DFT results

YZrGe2 (space group Cmcm, #63) was studied in r2SCAN+rVV10, where its magnetic moment per atom equals 0.0 μB/atom.
Sc2Te3 (space group R-3, #148) was studied in r2SCAN+rVV10, where its E_f equals -1.4 eV atom⁻¹.
delafossite CuScO2 (space group R-3m, #166) was studied in DFT (r2SCAN), where its calculated direct band gap equals 2.47 eV. As measured, CuScO2 (R-3m) has an optical gap of 3.88 eV (3-layer polytype, powder, UV-vis absorption spectra).
Within DFT (r2SCAN), the (01-11) facet of Y2Mg7 (space group R3m, #160) is found to have a specific surface energy of 0.8 J/m^2.
Within G0W0 from r2SCAN, with the vacuum from r2SCAN, the (010) facet of Tl2HgCdInTa3O14 (space group C2/c, #15) (remark: from the mean of two faces 0.6 eV apart; a learned potential puts a cut that couldn't be used 0.16 J/m² lower) is found to have a G₀W₀ ionisation potential (IP) of 8.48 eV and an electron affinity from one-shot GW of 6.16 eV.
Within hybrid DFT (HSE06), Cs2HfW2TeO12 (space group C2/m) is found to have a magnetic moment per atom of 0.0 μB/atom.
Within DFT (r2SCAN), Ni3Rh2AgGa4Bi (space group Cmcm, #63) is found to have an E_f of -0.4 eV atom⁻¹.
Within DFT (r2SCAN), Ni3IrO8 (space group P2/m, #10) is found to have a largest atom-resolved magnetic moment of 0.81 μ_B, a net magnetization of 0.23 T, an absolute value of the spin polarization at EF of 48 % and an energetic preference for ferromagnetism over the lowest-lying alternative ordering of 21 meV per magnetic atom.
ScCo7Ga16 (space group C2/m, #12) was studied in DFT (r2SCAN), where its incompressibility equals 106 GPa.
BaSrSn (space group Pnma, #62) was studied in r2SCAN+rVV10, where its volume equals 41 Å^3/atom.
Within DFT (r2SCAN), Ti3Au3C2 (space group R-3m) is found to have an incompressibility of 170 GPa.
Within DFT (r2SCAN), the (001) facet of LiTlSe2 (space group I-42d, #122) is found to have a specific surface energy of 0.4 J/m^2.
Within r2SCAN+rVV10, K2Ba5Mg4Mn8As12 (space group I4/mmm, #139) is found to have a largest atom-resolved magnetic moment of 3.97 μ_B, a net magnetization of 0.00 T and an energetic preference for ferromagnetism over the lowest-lying alternative ordering of -417 meV per magnetic atom.
Sc2Pt2SnSb (space group P-4m2, #115) was studied in DFT (r2SCAN), where its volume equals 22 Å^3/atom.
Within DFT (r2SCAN), MgSeO4·3H2O (space group P2_13, #198) is found to have an incompressibility of 41 GPa.
Within DFT (r2SCAN), LiZr3Pd2N (space group Pmma, #51) is found to have an elongation of the equilibrium crystal habit of 1.01, a flatness of the equilibrium crystal shape of 1.52, a percentage of total facet area from the dominant form in the equilibrium morphology of 29 %, a Wulff-shape surface energy Σγ_hkl A_hkl/ΣA_hkl of 1.31 J/m^2, a formation energy of a 5-nanometer particle of -0.640 eV atom⁻¹ and an equilibrium crystal shape (ECS) sphericity Ψ of 0.92.
Within hybrid DFT (HSE06), Ge9O16 (space group P1) is found to have a calculated direct band gap of 1.82 eV.
La2AgPd5S8 (space group Pmmm, #47) was studied in DFT (PBEsol), where its volume equals 19 Å^3/atom.
Within a learned potential, on slabs that it relaxed and DFT didn't, Co2Pt3O8 (space group R-3m) is found to have a ⟨γ⟩_Wulff (MLIP-relaxed slabs, not DFT-relaxed) of 0.81 J/m^2, an area fraction of the dominant facet family in the Wulff shape (MLIP-relaxed slabs, no DFT relaxation) of 63 %, a flatness of the equilibrium crystal shape from slabs relaxed with a machine-learning potential rather than DFT of 3.12, an elongation of the equilibrium crystal shape from slabs relaxed with a machine-learned potential rather than DFT of 1 and a Wulff shape sphericity (MLIP-relaxed slabs, no DFT relaxation) of 0.71.
H_i in CoRuP2 (space group Pmc2_1, #26) was studied in DFT (r2SCAN), where its binding energy of a single interstitial H atom equals -1.10 eV, its V(host + one H atom) − V(host) equals 2.4 Å³ and its M_tot(host cell + one H atom) − M_tot(host cell) equals 0.00 μ_B.
Within DFT (r2SCAN), Hf2Zr2Hg2C3 (space group P-3m1) is found to have a volume of 16 Å^3/atom.
The (103) facet of RuIr2Ga4Sn (space group P-4n2, #118) was studied in DFT (r2SCAN), where its specific surface energy equals 1.4 J/m^2.
Within DFT (PBEsol), the (110) facet of Sc4ZrN5 (space group I4/mmm, #139) is found to have an E_vac − EF of 2.7 eV.
Within r2SCAN+rVV10, RbScAl4CTeSe5 (space group Cm, #8) is found to have a magnetic moment per atom of 0.0 μB/atom.